Simulation summary

Compound, Space group, Functional, Transverse speed of sound in a polycrystal [km/s], Elastic Debye temperature [K], measured
niobium dioxide, I4₁/amd, r2SCAN, 4.157, 605.6, "NbO2 (I41/a): Debye temperature 591 K (single crystal, 295 K, from elastic constants, ultrasonic pulse transit times); NbO2 (tetragonal, I41/a): transverse speed of sound 4.069 km/s (298 K, Hill average from single-crystal constants, ultrasonic pulse)"
YAgSe2, C2/m, r2SCAN, 1.808, 202.9, -
sodium hexafluorohafnate, Immm, r2SCAN, 2.507, 360.2, -
TlInSn₂Bi₂, Cm, PET-OMat-S (machine-learned potential), 1.007, 108.7, -
LaCrO3, Imma, PBEsol, 2.737, 409.0, -
Sc2ZnAl, P4/mmm, HSE06, 3.655, 451.5, -
GaAlBi2, Aem2, MACE-MPA-0 (machine-learned potential), 1.670, 174.0, -
Ti3Pt2NiSi3, Cc, SevenNet-l3i5 (machine-learned potential), 2.552, 338.7, -